{"formula": "FrCrSe2", "case": "(11-20) film, about 8 Å thick (on the ordered crystal's own axes), with Cs for the outermost Fr", "xc": "HISS", "largest local magnetic moment (spin contribution) [μB]": 3.287}
{"formula": "Al₃LaO₆", "sg": "C2/c", "case": "point defect Hf_La, 1 in 4", "xc": "r2SCAN+D3(BJ)", "remark": "doubtful: differences from other cells or methods may come from unequal k-meshes, smearings or other settings", "largest local magnetic moment (spin contribution) [μB]": 0.380}
{"formula": "MnBiVO5", "sg": "P-1", "xc": "EV93", "largest local magnetic moment (spin contribution) [μB]": 4.454}
{"formula": "V₂OH₂F₂", "sg": "C2/c", "xc": "LDA", "largest local magnetic moment (spin contribution) [μB]": 1.830}
{"formula": "OsK₂Br₆", "sg": "C2/m", "xc": "mBEEF", "largest local magnetic moment (spin contribution) [μB]": 1.570}
{"formula": "beta-Co2As2O7", "sg": "C2/m", "xc": "HSE06", "largest local magnetic moment (spin contribution) [μB]": 2.734}
{"formula": "UO₂Br", "sg": "Cmcm", "case": "sheet, 1 layer", "xc": "LDA+U+SOC", "remark": "doubtful: differences from other cells or methods may come from unequal k-meshes, smearings or other settings", "largest local magnetic moment (spin contribution) [μB]": 0.455, "maximum on-site orbital magnetic moment (absolute value) [μB]": 1.285}
{"formula": "MnMgC₂O₆", "sg": "R-3", "xc": "TPSS", "largest local magnetic moment (spin contribution) [μB]": 4.503}
{"formula": "CrRbSe₂", "sg": "P-3m1", "case": "(11-20)-oriented surface, 3.8 Å film", "xc": "optB86b-vdW+U+SOC", "largest local magnetic moment (spin contribution) [μB]": 3.303, "maximum on-site orbital magnetic moment (absolute value) [μB]": 0.014}
{"formula": "FeLiO₃", "sg": "Pnna", "case": "(100)-oriented surface, 4.8 Å film", "xc": "PBEsol", "remark": "not the ground state; doubtful: the result may have an error that comes from the set-up or the analysis", "largest local magnetic moment (spin contribution) [μB]": 1.556}
{"formula": "CuC₄N₆", "sg": "P4₂/mnm", "measured": "CuC4N6 (Pnnm): ordered moment = 1.05 μB (powder, for Cu)", "xc": "AK13", "largest local magnetic moment (spin contribution) [μB]": 0.716, "median photon energy hν for optical transitions [eV]": 6.451}
{"formula": "TlGdS₂", "sg": "R-3m", "xc": "TM", "largest local magnetic moment (spin contribution) [μB]": 6.754}
{"formula": "Lu2Si2O7", "sg": "C2/m", "case": "Nb substituting for Si, 1 in 6", "xc": "r²SCAN", "remark": "doubtful: two programs disagree under PBEsol", "largest local magnetic moment (spin contribution) [μB]": 0.456}
{"formula": "Cu₃NiPt₂", "sg": "C2/m", "case": "point defect Fe_Pt, 1 in 12", "xc": "r²SCAN", "largest local magnetic moment (spin contribution) [μB]": 3.293}
{"formula": "VOF₂", "sg": "Imm2", "case": "sheet, 2 layers", "xc": "r2SCAN+D3(BJ)", "largest local magnetic moment (spin contribution) [μB]": 1.079}
{"formula": "ecandrewsite (TiZnO₃)", "case": "point defect Re_Ti, 1 in 8", "xc": "r2SCAN+D3(BJ)", "remark": "doubtful: differences from other cells or methods may come from unequal k-meshes, smearings or other settings", "largest local magnetic moment (spin contribution) [μB]": 1.625}